{"compound": "Y2SSe2", "space_group": "P-6m2", "method": "MACE-MPA-0 (machine-learned potential)", "compression modulus [GPa]": 47}
{"compound": "ordered CaCd0.5Zn0.5O2", "space_group": "P4/mmm", "method": "SevenNet-0 (machine-learned potential)", "compression modulus [GPa]": 115}
{"compound": "trigonal Te", "space_group": "P3121", "method": "DFT-LDA", "compression modulus [GPa]": 51, "measured": "bulk modulus 19.4 GPa (trigonal chain structure, high-pressure x-ray diffraction)"}
{"compound": "gold", "space_group": "I4/mmm", "method": "GGA-PBE", "remark": "doubtful", "compression modulus [GPa]": 140, "measured": "Au (fcc, Fm-3m): bulk modulus 173.2 GPa (293 K)"}
{"compound": "Ga2CdGeN4", "space_group": "I-4", "method": "SevenNet-l3i5 (machine-learned potential)", "compression modulus [GPa]": 164}
{"compound": "Nb3V3Sn2", "space_group": "R32", "method": "MACE-MPA-0 (machine-learned potential)", "compression modulus [GPa]": 124}
{"compound": "spinel cadmium aluminate", "space_group": "Fd-3m", "method": "GGA-PBE", "compression modulus [GPa]": 174}
{"compound": "AgInCl4 (silver indium chloride)", "space_group": "C2/m", "method": "PET-OMAD-S+D3(BJ) (machine-learned potential)", "compression modulus [GPa]": 23}
{"compound": "ErVO3 (erbium vanadium oxide)", "space_group": "Pm-3m", "method": "PET-OMat-S (machine-learned potential)", "compression modulus [GPa]": 180}
{"compound": "intermetallic AgZn", "space_group": "Pm-3m", "system": "on the lattice of AgCd", "method": "GGA-PBEsol", "compression modulus [GPa]": 35}
{"compound": "TeMoO6", "space_group": "P4mm", "method": "GGA-PBE", "compression modulus [GPa]": 162}
{"compound": "ordered Mg0.5Cd0.5Se0.25Te0.75", "space_group": "Amm2", "method": "PET-MAD-S 1.6 (machine-learned potential)", "compression modulus [GPa]": 39}
{"compound": "TaNbS5 (tantalum niobium sulfide)", "space_group": "Pmn21", "method": "MACE-MPA-0+D3(BJ) (machine-learned potential)", "remark": "doubtful: it relaxed to a cell whose proportions differ from the given one's by over 8%", "compression modulus [GPa]": 24}
{"compound": "ordered MgSn0.5Si0.5O3", "space_group": "R3", "method": "r2SCAN meta-GGA", "compression modulus [GPa]": 176}
{"compound": "In5B2Sb7", "space_group": "R3m", "method": "MACE-MPA-0 (machine-learned potential)", "compression modulus [GPa]": 47}
{"compound": "B2Al2Sb3As", "space_group": "R3m", "method": "PET-OMAD-S (machine-learned potential)", "compression modulus [GPa]": 68}
{"compound": "wurtzite zinc sulphide", "space_group": "P63mc", "method": "PET-MAD-S 1.6 (machine-learned potential)", "compression modulus [GPa]": 75, "measured": "bulk modulus 76.4 GPa (single crystal)"}
{"compound": "intermetallic Ta2W3Nb", "space_group": "Cmm2", "method": "MACE-MPA-0 (machine-learned potential)", "compression modulus [GPa]": 266}
{"compound": "B1 barium sulphide", "method": "GGA-PBEsol", "compression modulus [GPa]": 47, "measured": "bulk modulus 55.6 GPa"}
{"compound": "calcium magnesium nitride", "space_group": "P-3m1", "method": "GGA-PBE", "compression modulus [GPa]": 101}
{"compound": "Sc2LaS4I", "space_group": "P4/mmm", "method": "PET-MAD-S 1.6 (machine-learned potential)", "compression modulus [GPa]": 50}
{"compound": "ordered Zn0.5Hg0.5S0.5Te0.5", "space_group": "P4/mmm", "method": "GGA-PBEsol", "compression modulus [GPa]": 72}
{"compound": "PtRu3Ge2Si2", "space_group": "Amm2", "method": "MACE-MPA-0 (machine-learned potential)", "compression modulus [GPa]": 170}
{"compound": "NiNaF3 (nickel sodium fluoride)", "space_group": "Pm-3m", "system": "on the lattice of NiHgF3", "method": "GGA-PBEsol", "remark": "doubtful", "compression modulus [GPa]": 62}